First-principles data

Crystal & Space group & System & Method & Remark & Result & experiment \\
\hline
GaPbAg$_{4}$La$_{2}$ & No. 166 & shear strain of +3.6% between the [1$\bar{1}$00] and [0001] directions & LDA & - & mean distance to the nearest neighbour 2.906 Å; shortest distance from Pb to its first shell of neighbours 3.113 Å; longest distance from Pb to its first shell of neighbours 3.485 Å & - \\
BiMn$_{2}$SrO$_{6}$ & No. 107 & - & GGA-PBEsol & - & net magnetic moment 0.70 μB/atom & - \\
Mn₂IrCu & Pmmm, orthorhombic & - & PET-OMat-S (machine-learned potential) & - & shear modulus (Hill average) 91.34 GPa; Young's modulus (Hill average) 233.1 GPa & - \\
orthorhombic tridymite (SiO$_{2}$) & No. 20 & under biaxial strain of -1% in the (001) plane & PET-OMAD-S (machine-learned potential) & without LO-TO splitting & highest zone-center phonon frequency 1233 cm-1 & unstrained SiO2 (P42/mnm): highest zone-centre phonon 966.2 cm⁻¹ (Raman) \\
hcp Ta & - & - & r²SCAN & - & density of states within about 0.2 eV of the Fermi level 1.205 states/eV per atom & - \\
TaSbS5 & Amm2 & - & SevenNet-0 (machine-learned potential) & doubtful: it relaxed to a cell whose proportions differ from the given one's by over 8% & formation energy -0.28 eV/atom & - \\
Ni$_{5}$Ba$_{2}$Ge$_{4}$ & No. 12 & - & r²SCAN & - & density of states within about 0.4 eV of the Fermi level 0.558 states/eV per atom & - \\
CaSO$_{4}$ & No. 216 & +2% axial strain along [111] at fixed cross-section & r²SCAN & doubtful & hole mass (harmonic mean over directions) 4.159 m_e & - \\
AuO$_{2}$ & No. 136 & - & GGA-PBEsol & - & density of states within about 0.2 eV of the Fermi level 0.365 states/eV per atom & - \\
Zn$_{7}$GeO$_{8}$ & No. 8 & - & r²SCAN & doubtful: it includes the strain energy of another functional's geometry & formation energy -1.46 eV/atom & - \\
3C-SiC & - & - & MS2 & - & volume 10.4 Å³/atom & volume 10.35 Å³/atom (diffraction) \\
CaLi$_{2}$GeO$_{4}$ & No. 121 & (001) in-plane biaxial strain of -1.5%, no out-of-plane cell relaxation & GGA-PBEsol & - & static dielectric constant 9.1 & - \\
VMg$_{4}$N$_{4}$ & No. 215 & - & HSE & doubtful: the run may have ended in a false, metastable or unconverged electronic or spin state & largest spin moment on one atom 1.242 μB & - \\
CsCl-type AlNi & - & - & GGA-PBE & - & lattice constant a 2.893 Å; density 5.875 g/cm³; mean distance to the nearest neighbour 2.506 Å; shortest distance from Al to its first shell of neighbours 2.506 Å; longest distance from Al to its first shell of neighbours 2.506 Å & a = 2.881 Å (B2), density 5850 kg/m³ \\
PtCoSi$_{2}$ & No. 4 & - & GGA-PBE & - & formation energy -0.43 eV/atom & - \\
SnSi$_{7}$C$_{8}$ & No. 6 & shear strain of +4.5% between the [010] and [001] directions & r²SCAN & without LO-TO splitting & highest zone-center phonon frequency 927 cm-1 & - \\